Ag3NbSe2Te2 [Cmm2] / DD-r2SCANH / calculated bandgap 2.10 eV
BaAu3B2 [P6/mmm] / PET-MAD-S 1.6 (machine-learned potential) / average volume per atom 16.9 A^3/atom
Zr5Hg [P4/mmm] / HSE / calculated bandgap 0.00 eV
Sc2Ru3In [Cmmm] / PET-MAD-S 1.6 (machine-learned potential) / softest optical mode frequency at q = 0 (negative if unstable) 83.62 1/cm
WPd3Cu2 [P4/mmm] / EAM (force field) (remark: doubtful: it relaxed to a cell whose proportions differ from the given one's by over 8%) / GH 39.24 GPa / Young's modulus (Voigt–Reuss–Hill average) 108.6 GPa / elastic constant C11 228.3 GPa / elastic constant C12 94.96 GPa / elastic constant C13 142.4 GPa / elastic constant C33 185.8 GPa
RuIr3 [Pmmm] / HSE (remark: doubtful: it includes the strain energy of another functional's geometry) / E_form -0.03 eV per atom
Al7P3AsSb3 [R3m] / HSE12+SOC / calculated Eg^dir 1.160 eV
Mg2ScTi3C2Sn2 [Fmmm] / GGA-PBEsol / vL (polycrystal) 6.634 km s⁻¹ / transverse sound velocity vt of the polycrystalline aggregate 3.963 km s⁻¹ / Debye temperature from elastic constants 519.5 K
Sc2IrCu [Fm-3m], +1.6% biaxial strain in the (110) plane / HSE (remark: without LO-TO splitting) / highest phonon wavenumber at q = 0 (without LO–TO splitting) 274 1/cm
TaW5 [P-3m1] / LAK / average volume per atom 16.8 A^3/atom
ordered K0.5Li0.5BeP [P-3m1] / r²SCAN / average volume per atom 17.1 A^3/atom
TiMo4AlC2 [P-6m2] / GGA-PBEsol / average volume per atom 13.3 A^3/atom
low-pressure Mg3BN3, under biaxial strain of +1.6% in the (10-10) plane / HSE / length of lattice vector c 16.27 Å / mass density 2.369 g cm⁻³ / mean distance to the closest neighbouring atom 1.748 Å / min. N–1NN distance 1.340 Å / maximum first-shell bond length around nitrogen 2.068 Å / out-of-plane strain normal to (10-10) -1.390 % [experiment: Mg3BN3 (hexagonal, Mg3BN3(I), low-pressure phase, P63/mmc): density = 2.4 g/cm³ (calculated from lattice parameters); unstrained Mg3BN3 (P63/mmc): a = 3.545, c = 16.035 Å (diffraction)]
Mn2AlSi2 [P-3m1] / HSE (remark: not the ground state) / calculated bandgap 0.00 eV
Ta4NbW [C2/m] / r2SCAN+D3(BJ) / average DOS within approximately ±0.2 eV of the Fermi level 1.081 states/eV per atom
KNa2LaI6 [R3], under biaxial strain of +0.5% in the (0001) plane / r²SCAN / out-of-plane strain normal to (0001) -0.515 %
SrMg2P2 [P-3m1] / r²SCAN / calculated bandgap 1.79 eV
NiZn8 [I4/mmm], in the unit cell of NiAg8 / r²SCAN / mean distance to the closest neighbouring atom 2.726 Å / mean bond length between the Zn site and its 12 nearest neighbours 2.871 Å
HfTe2 [P63mc], under biaxial strain of +1% in the (0001) plane / r2SCAN+rVV10 / average volume per atom 31.8 A^3/atom
In3NAs2 [Imm2] / HSE / calculated bandgap 0.00 eV
MnFeAl2 [Fm-3m] / MS1 / average DOS within approximately ±0.2 eV of the Fermi level 0.579 states/eV per atom / Fermi-surface average of vF 4.763 10⁵ m/s / spin polarisation near the Fermi level -47.26 % / largest on-site spin moment 3.416 Bohr magnetons
CrCo4 [I4/m] / PBEsol+SOC (remark: doubtful) / average DOS within approximately ±0.4 eV of the Fermi level 1.437 states/eV per atom / largest on-site spin moment 1.340 Bohr magnetons / magnitude of the largest atomic orbital magnetic moment 0.061 Bohr magnetons
Mg2Sb2Se3SI2 [Cm] / GGA-PBEsol / mean clamped-ion dielectric constant 9.700 / long-wavelength refractive index n∞ averaged over polarisation directions 3.115
Nb2Ta4Mo3 [P-3m1] / r²SCAN / mass density 12.96 g cm⁻³ / mean distance to the closest neighbouring atom 2.733 Å / lattice parameter a 4.617 Å / length of lattice vector c 8.314 Å / mean bond length between the Ta site and its 8 nearest neighbours 2.819 Å